LiAg (space group P4/mmm) was studied in DFT (LDA), where its volume equals 14.2 Å³ per atom. As measured, LiAg (Pm-3m) has a volume of 15.90 Å³/atom (diffraction). AlGa2B3N3As3 (space group P-62m) was studied in PBE+D3(BJ), where its volume equals 15.7 Å³ per atom. α-quartz SiO₂ (space group No. 152) was studied in MACE-MPA-0 (machine-learned potential), where its volume equals 13.4 Å³ per atom. Experiment gives SiO2 (P3121) a volume of 12.56 Å³/atom (diffraction). Within DFT (LDA), C1 Hf1 N1 W1 (space group No. 157) is found to have a volume of 10.8 Å³ per atom. Ga2 Se1 Te1 (space group No. 160) was studied in PBE+D3(BJ), where its volume equals 27.1 Å³ per atom. Within DFT (PBE), C3 Si5 (space group No. 215) is found to have a volume of 12.7 Å³ per atom. Within r2SCAN+rVV10, Co1 Hf3 Ni1 Si3 (space group No. 36) is found to have a volume of 14.9 Å³ per atom. zinc-blende HgSe (space group No. 216) was studied in r2SCAN+D3(BJ)-ATM, where its volume equals 29.2 Å³ per atom. Experiment gives it a volume of 28.15 Å³/atom (diffraction). Within DFT (PBE), Co6 Mo1 Ta1 (space group No. 38) is found to have a volume of 11.7 Å³ per atom. Ti (space group No. 225) was studied in DFT (r2SCAN), where its volume equals 17.4 Å³ per atom. Experiment gives Ti (P63/mmc) a volume of 17.64 Å³/atom (diffraction). fcc Ag was studied in EAM (force field), where its volume equals 17.1 Å³ per atom. Measurements on Ag (Fm-3m) find a volume of 16.87 Å³/atom (diffraction). Li2TaNbO6 (space group R3) was studied in DFT (PBEsol), where its volume equals 10.5 Å³ per atom. N2 O1 Si1 Ti1 (space group No. 4) was studied in AM05, where its volume equals 14.2 Å³ per atom. Pd1 Pt1 Te4 (space group No. 12) was studied in DFT (PBE), where its volume equals 25.5 Å³ per atom. Within DFT (r2SCAN), Mg1 Pb1 Se1 Te1 (space group No. 160) is found to have a volume of 27.7 Å³ per atom. Within DFT (LDA), Mg2SeS (space group Cm) is found to have a volume of 24.1 Å³ per atom.